DFT results

compound  space group  system  theory  result  experiment
PtSiU  Pnma, orthorhombic  no spin  r2SCAN  volumetric mass density 13.98 g/cc; energy of cohesion 5.92 eV per atom; Fermi-level density of states 1.825 per eV per atom  -
full-Heusler Pd$_2$SbY  -  -  r2SCAN  formation energy per atom -0.9 eV per atom  -
orthorhombic AgInS$_2$  -  -  PBE  formation energy per atom -0.4 eV per atom  -
Lu2CuRuO6  P21/c  -  r2SCAN  largest atom-resolved magnetic moment 1.06 μB; μ$_{0M}$ 0.00 T; energy by which FM order is favored over the best competing order -46 meV per magnetic atom  -
Er$_2$Re$_2$Si$_3$Ti  Cmcm, orthorhombic  -  r2SCAN  formation energy per atom -0.5 eV per atom  -
La$_2$Ni$_2$O$_5$  Pbam, orthorhombic  -  r2SCAN  average volume per atom 12 Å³ per atom  -
Ca$_3$Sb$_3$Y  C2, monoclinic  -  r2SCAN+rVV10  formation energy per atom -1.3 eV per atom  -
UB$_{2}$C  R-3m  -  PBE  net spin moment 0.4 μ_B/atom  -
Cs2PtIrO4  Amm2  -  r2SCAN  volumetric mass density 5.98 g/cc; energy of cohesion 4.27 eV per atom  -
Co$_2$Fe$_2$SnTi$_3$  R$\bar{3}$m, rhombohedral  -  PBEsol  average volume per atom 13 Å³ per atom  -
AsLaYb  P4/nmm, tetragonal  -  r2SCAN+rVV10  net spin moment 0.4 μ_B/atom  -
BBa$_2$NO$_6$  P2$_1$/m, monoclinic  -  r2SCAN  theoretical minimum direct band gap 1.97 eV  -
TaWSe  P4/nmm  -  r2SCAN+rVV10  volumetric mass density 13.38 g/cc; formation energy ΔE$_{cp}$ relative to the most competing phases 198 meV per atom; energy of cohesion 6.82 eV per atom; Fermi-level density of states 0.53 per eV per atom  -
CuMn$_2$NTe  P4/mmm, tetragonal  -  r2SCAN  largest atom-resolved magnetic moment 3.75 μB; μ$_{0M}$ 0.00 T; abs(P(E$_F$)) 0.0 %; energy by which FM order is favored over the best competing order -295 meV per magnetic atom  -
CsO$_6$OsTe  P4$_1$22, tetragonal  -  r2SCAN+rVV10  formation energy per atom -1.4 eV per atom  -
Mg(BF4)I  P42/ncm  -  PBEsol  average volume per atom 17 Å³ per atom  -
Ruddlesden–Popper Sr3V2O7  I4/mmm  -  r2SCAN+U  volumetric mass density 5.24 g/cc; formation energy ΔE$_{cp}$ relative to the most competing phases 8 meV per atom  -
Sr3UO6  P21/c  -  PBE  net spin moment 0.0 μ_B/atom  -
Mn3Pt  P63/mmc  -  r2SCAN  theoretical band-gap energy 0.0 eV  Mn3Pt (cubic L1_2, Pm-3m): band gap = 0 eV (metallic, no gap)
GaLa$_2$MnO$_6$  P2$_1$/c, monoclinic  -  r2SCAN+rVV10  formation energy per atom -3.0 eV per atom  -
LiHfNS  R-3m  -  r2SCAN  net spin moment 0.0 μ_B/atom  -
zinc blende GaP  F$\bar{4}$3m, cubic  -  HSE06  theoretical minimum direct band gap 2.80 eV  smallest direct gap = 2.78 eV (zincblende, 300 K)
AsBeNa  P6$_3$/mmc, hexagonal  -  PBE  average volume per atom 19 Å³ per atom  volume = 18.85 Å³/atom (diffraction)
CuFe2(CN)3  Cmc21  -  r2SCAN  volumetric mass density 4.09 g/cc; energy of cohesion 5.18 eV per atom; Fermi-level density of states 0.199 per eV per atom  -